Computed values

Q: What does r2SCAN give for HfTi3Si2 (Fmm2)?
A: The ρ_calc is 6.444 g/cm3, the mean nearest-neighbor separation is 2.609 Å, the a-axis lattice constant is 4.989 Å, the lattice constant b is 8.924 Å, the lattice parameter c is 8.757 Å and the average Hf-site bond length (15 nearest neighbors) is 3.034 Å.

Q: What does HSE06 give for hexagonal La3CuZrS7 (P63) (+2.4% biaxial strain in the (10-10) plane, other dimensions held)?
A: The calculated minimum direct energy gap is 2.963 eV, the reciprocal of the direction-averaged inverse hole effective mass is 1.355 m_e, the energy relative to the unstrained structure is 9.890 meV atom⁻¹ and the mean in-plane stress (negative in compression) is 2.629 GPa.

Q: What does revTPSS give for orthorhombic Ti3NbMn4 (Pmmm) (remark: doubtful: it includes the strain energy of another functional's geometry)?
A: The heat of formation is -0.24 eV atom⁻¹.

Q: What does sX-LDA give for tetragonal InBi (P4/nmm) (remark: doubtful)?
A: The electronic DOS in a window of about ±0.2 eV centered on the Fermi energy is 0.138 states/eV per atom.

Q: What does G0W0+BSE give for monoclinic Au2CO3 (P21/m)?
A: The binding energy Eb of the lowest-energy direct exciton is 0.340 eV.

Task: estimate the HSE06+BSE result for rhombohedral CB4Cl6O (R3m).
Answer: binding energy Eb of the lowest-energy direct exciton 2.661 eV, EX (lowest bright state) 3.434 eV and index of refraction at 589 nm (excitons included) 1.799

Q: What does r2SCAN give for monoclinic SnGe5Se12 (C2) (-1% uniaxial strain along [100])?
A: The average volume per atom is 31.1 Å³ per atom.

Q: What does r²SCAN+rVV10 give for monoclinic CdClI (C2/m)?
A: The effective mass of electrons is 0.29 m_e.

Q: What does HSE06 give for SiSe2 (Fd-3m)?
A: The calculated energy band gap is 0.00 eV.
In experiments on SiSe2 (phase not stated), the band gap is 2.4 eV.

Q: What does r2SCAN give for rhombohedral TaIr3 (R-3m)?
A: The heat of formation is -0.74 eV atom⁻¹.

Q: What does r2SCAN give for Ta3B2 (P4/mbm)?
A: The a-axis lattice constant is 6.182 Å, the lattice parameter c is 3.288 Å, the ρ_calc is 14.92 g/cm3 and the mean nearest-neighbor separation is 2.240 Å.
Experiment gives it a = 6.176, c = 3.284 Å (U3Si2 type) and a density of 15.01 g/cm³ (D5a, tetragonal).

Q: What does HSE06 give for trigonal BaRhO6I (P312) (at 10 GPa) (remark: doubtful: two programs disagree under PBEsol)?
A: The calculated energy band gap is 3.97 eV.

Task: estimate the r2SCAN result for tetragonal InGa2 (I4/mmm) (+3% biaxial strain in the (001) plane).
Answer: electronic DOS in a window of about ±0.2 eV centered on the Fermi energy 0.407 states/eV per atom and Fermi velocity averaged over the Fermi surface 14.05 10⁵ m/s

Task: estimate the r²SCAN+rVV10 result for hexagonal Hf6NiBi2 (P-62m).
Answer: electronic DOS in a window of about ±0.2 eV centered on the Fermi energy 0.560 states/eV per atom

Task: estimate the r2SCAN result for RuVCoGa (F-43m).
Answer: magnetization M 0.25 μB/atom
When RuVCoGa (alloy, Pm-3m) is measured, the saturation moment per atom is 0.21 μB (5 K, VSM magnetisation isotherm up to 40 kOe).

Task: estimate the LDA result for cubic ScNi2Cd (Fm-3m) (remark: without LO-TO splitting).
Answer: highest-frequency Γ mode without LO–TO splitting 251 cm-1

Task: estimate the optB86b-vdW result for CuIn2S4 (I-4).
Answer: electronic DOS in a window of about ±0.2 eV centered on the Fermi energy 0.764 states/eV per atom

Task: estimate the PBEsol result for rhombohedral LiHF2 (R-3m).
Answer: arithmetic mean of the Voigt and Reuss shear moduli 20.03 GPa, E_Hill 53.09 GPa, single-crystal elastic constant C11 70.52 GPa, single-crystal elastic constant C12 21.44 GPa and single-crystal elastic constant C13 29.66 GPa

Q: What does MGGAC give for rhombohedral N (R-3c) (+1.2% shear strain between [1-100] and [11-20])?
A: The calculated minimum direct energy gap is 8.259 eV.
Experiment gives N2 (Pa-3) an optical gap of 8.5 eV (film, 6 K, VUV absorption).

Q: What does PBEsol give for orthorhombic VFe2Pd6 (Fmmm) (remark: doubtful)?
A: The electronic DOS in a window of about ±0.2 eV centered on the Fermi energy is 0.794 states/eV per atom, the spin polarization P close to the Fermi level is -47.19 %, the arithmetic mean of the Voigt and Reuss shear moduli is 81.65 GPa, the E_Hill is 215.0 GPa, the maximum site-projected spin moment is 2.904 μB and the isotropic Poisson ratio (VRH) is 0.317.

Task: estimate the PBEsol result for Y2Ru3Cu (R-3m).
Answer: heat of formation -0.25 eV atom⁻¹

Q: What does vdW-DF3-opt2 give for hexagonal Sr6Ca6SnSi5 (P-6) (remark: doubtful: the k-points may have missed a band edge, or a crossing of bands)?
A: The calculated energy band gap is 0.20 eV.

Task: estimate the PBEsol result for orthorhombic Li2Al2SeS3 (Amm2) (P1 order with 50% unlike pairs) (remark: doubtful: it relaxed to a cell whose proportions differ from the given one's by over 8%).
Answer: effective mass of electrons 0.29 m_e

Task: estimate the HSE06+D3 result for C10H16N2S2 (P-1) (at 1 GPa).
Answer: calculated minimum direct energy gap 3.491 eV